Calculated properties

| crystal | space group | theory | remark | mean atomic volume [Å^3/atom] | expt. |
|---|---|---|---|---|---|
| lutetium germanide Lu5Ge3 | No. 193 | PBE+D3 | - | 22.3 | - |
| orthorhombic bixbyite Mn2O3 | - | r2SCAN meta-GGA | - | 10.4 | volume = 10.43 Å³/atom (diffraction) |
| indium bromide InBr3 | No. 12 | r2SCAN+D4 | - | 31.7 | volume = 30.33 Å³/atom (diffraction) |
| rhombohedral CsGeI3 | - | RPBE | it relaxed far from the starting structure | 60.7 | volume = 42.79 Å³/atom (293 K, diffraction) |
| antiferroelectric orthorhombic NbNaO3 | No. 57 | SCAN | - | 11.8 | volume = 11.88 Å³/atom (diffraction) |
| Fe2Ge3 | P-4c2 | HSE06 hybrid DFT | - | 14.9 | - |
| scacchite (MnCl2) | - | RPBE | - | 29.8 | - |
| kotoite-type Mg3B2O6 | - | r2SCAN0 | - | 9.1 | volume = 9.29 Å³/atom (diffraction) |
| CsYHgSe3 | Cmcm | r2SCAN+rVV10 | - | 30.9 | volume = 30.65 Å³/atom (153 K, diffraction) |
| CoS2 | Pa-3 | rVV10 | - | 14.5 | volume = 14.16 Å³/atom (295 K, diffraction) |
| Tl2TeI6 | P21/c | B3LYP | it relaxed far from the starting structure | 50.4 | volume = 40.12 Å³/atom (diffraction) |
| orthorhombic perovskite ScTbO3 | - | LAK | - | 12.6 | volume = 12.39 Å³/atom (diffraction) |
| tetragonal Mo5Si3 | - | MACE-MPA-0 (a learned potential that was trained on PBE), at its own relaxed structure and not DFT's | - | 14.3 | volume = 14.17 Å³/atom (diffraction) |
| Ru-Ga compound RuGa2 | No. 70 | vdW-DF-cx | - | 14.0 | - |
| olivine Mg2SiO4 | - | r2SCANh | - | 10.2 | volume = 10.37 Å³/atom (diffraction) |
| CsGdZnTe3 | Cmcm | GGA-PBE | - | 38.2 | volume = 35.98 Å³/atom (153 K, diffraction) |
| orthorhombic perovskite AlScO3 | - | vdW-DF-cx | - | 9.3 | volume = 9.30 Å³/atom (293 K, diffraction) |
| ZrPt | Cmcm | RPBE | - | 19.7 | ZrPt (Pm-3m): volume = 18.13 Å³/atom (diffraction) |
| potassium molybdenum oxide K3Mo10O30 | No. 12 | r2SCAN+D4 | - | 14.0 | volume = 14.08 Å³/atom (diffraction) |
| Mg2GeSe4 | Pnma | r2SCAN-L | - | 23.8 | - |
| L10 HgPt | - | optB88-vdW | - | 18.1 | volume = 16.88 Å³/atom (diffraction) |
| BaSi2O5 | No. 62 | GGA-PBEsol | - | 14.9 | volume = 15.05 Å³/atom (diffraction) |
| honeycomb IrLi2O3 | - | LAK | - | 9.3 | - |
| InPS4 | No. 82 | HSE06+D3 | - | 23.1 | volume = 23.87 Å³/atom (diffraction) |
| cesium yttrium cadmium selenide CsYCdSe3 | No. 63 | revPBE+D3 | - | 30.8 | volume = 30.91 Å³/atom (153 K, diffraction) |
| cubic TiEuO3 | - | HSEsol | - | 11.5 | volume = 11.91 Å³/atom (diffraction) |
| zinc-blende CuCl | No. 216 | r2SCAN0 | - | 19.7 | volume = 19.90 Å³/atom (diffraction) |
| ZnSeO3 | No. 61 | SCAN | - | 13.4 | volume = 13.40 Å³/atom (diffraction) |
| ordered Mg0.75Cd0.25 | No. 194 | DFT-LDA | - | 20.2 | - |
| CsCl-type LaAg | Pm-3m | optB86b-vdW | - | 27.0 | volume = 26.58 Å³/atom (diffraction) |
| NaBH4 | P42/nmc | HSE06 hybrid DFT | - | 9.2 | - |
| rhombohedral BiI3 | - | r2SCAN meta-GGA | - | 46.5 | volume = 42.23 Å³/atom (diffraction) |